## GeSi5C2 [R3m, no. 160]
PET-MAD-S 1.6 (machine-learned potential) results
formation energy: 0.3 eV/atom

## rocksalt LaS [Fm-3m, no. 225]
GGA-PBEsol results
density of states within about 0.2 eV of the Fermi level: 0.538 states/eV per atom
mean Fermi velocity: 7.339 10⁵ m/s
shear modulus (Hill average): 43.77 GPa
Young's modulus (Hill average): 113.1 GPa
elastic constant C11: 221.4 GPa
elastic constant C12: 25.17 GPa

## CdSnO2 [P4mm]
HSE06@PBE results
theoretical smallest direct gap: 1.508 eV

## KTlAl2H8 [Cmmm, no. 65]
GGA-PBEsol results
density: 3.764 g/cm³
mean distance to the nearest neighbour: 1.893 Å
lattice constant a: 6.835 Å
lattice constant b: 6.842 Å
lattice constant c: 5.763 Å
mean distance from the H site to its first shell of neighbours: 1.747 Å

## cubic perovskite BaSnO3, biaxial ε∥ = -1.5%, (111) plane
GGA-PBE results
electron effective mass: 0.15 m_e
experiment: BaSnO3 (cubic perovskite, Pm-3m): electron mass 0.36 m_e (film, 7.6e+20 carriers per cm³, degenerate n-type, raised by nonparabolicity)

## Cs2CdPbBr6 [P4/mmm], +1.5% biaxial strain in the (100) plane
r²SCAN results
volume: 39 Å³/atom

## ScCu2 [I4_1/amd, no. 141]
PET-OMat-S (machine-learned potential) results
formation energy: -0.1 eV/atom

## Ta2NbN3 [Imm2, no. 44], +3.6% axial strain along [001] at fixed cross-section
GGA-PBEsol results
density of states within about 0.4 eV of the Fermi level: 0.088 states/eV per atom
energy relative to the unstrained cell: 25.91 meV/atom
uniaxial stress, positive in tension: 21.26 GPa

## HfF2Br2 [Cmmm, no. 65]
HSE06@PBE results
theoretical band gap: 4.0 eV

## MnRhGe [P-62m, no. 189]
SevenNet-l3i5 (machine-learned potential) results
volume: 15 Å³/atom
experiment: MnRhGe (Ima2): volume 14.71 Å³/atom (diffraction)

## Ag2PdSn [Pm, no. 6], biaxial ε∥ = +2%, (001) plane
r²SCAN results
volume: 18 Å³/atom

## cubic PbTiO3 [Pm-3m, no. 221]
GGA-PBEsol results
hole mass (harmonic mean over directions): 0.414 m_e

## Fe [Fm-3m]
GGA-PBEsol results
remark: doubtful
elastic constant C44: 274.4 GPa
Poisson's ratio (Hill average): 0.245
longitudinal speed of sound in a polycrystal: 7.820 km/s
transverse speed of sound in a polycrystal: 4.544 km/s
elastic Debye temperature: 699.9 K
experiment: Fe (Im-3m): longitudinal speed of sound 5.85 km/s (plate (bulk) velocity), transverse speed of sound 3224 m/s (293 K, soft iron), Debye temperature 453 K (calorimetric, fitted to heat capacity curve); Fe (α, Im-3m): Poisson's ratio 0.28 (293 K)

## Si8C7Ge [Pm, no. 6], biaxial ε∥ = +2%, (100) plane
GGA-PBEsol results
remark: doubtful
energy relative to the unstrained cell: 10.06 meV/atom

## CdI2, 2D sheet, -1.5% in-plane biaxial strain
HSE06@PBE results
electron affinity: 3.4 eV

## SnSSe [P6_3mc, no. 186], biaxial ε∥ = +1.5%, (0001) plane
PBE+D3(BJ) results
lattice constant a: 3.807 Å
lattice constant c: 11.77 Å
density: 5.164 g/cm³
mean distance to the nearest neighbour: 2.659 Å
shortest distance from S to its first shell of neighbours: 2.633 Å
longest distance from S to its first shell of neighbours: 2.633 Å